DFT results

| compound | symmetry | theory | result | experiment |
|---|---|---|---|---|
| CeRhAs | Pnma | vdW-DF3-opt2 | isotropic shear modulus 34.2 GPa; polycrystalline Young's modulus E 92.8 GPa; Poisson's ratio of a randomly oriented polycrystal 0.356; c11 95.2 GPa; c12 69.1 GPa; c13 86.0 GPa | - |
| CaSnSiO5 | C2/c | RPBE | ε_s 17.6 | static permittivity 11.4 (polycrystal, microwave dielectric measurement) |
| Laves phase CsBi2 | - | BLYP | formation energy per atom -0.25 eV/atom | - |
| niobium iron antimonide half-Heusler | - | PBE0 | computed minimum vertical gap between the valence and conduction bands 2.84 eV | - |
| spinel zinc cobaltite | - | PBE+U | formation energy per atom -1.44 eV/atom | - |
| BaCu2GeS4 | P3121 | BEEF-vdW | formation energy per atom -0.85 eV/atom | - |
| AlB2-type niobium diboride | P6/mmm | PBE | atomic volume 9.3 Å3/atom | - |
| wurtzite CdS | P63mc | HSE06+D3 | isotropic shear modulus 16.9 GPa; polycrystalline Young's modulus E 46.8 GPa; Poisson's ratio of a randomly oriented polycrystal 0.381; c11 89.6 GPa; c12 57.4 GPa; c13 49.1 GPa | shear modulus 15 GPa, Young's modulus 45 GPa, Poisson's ratio 0.38 (hexagonal, polycrystal, 293 K), C11 90.7 GPa, C12 58.1 GPa (hexagonal, single crystal), C13 45.67 GPa (B4 (α-ZnS type), 300 K) |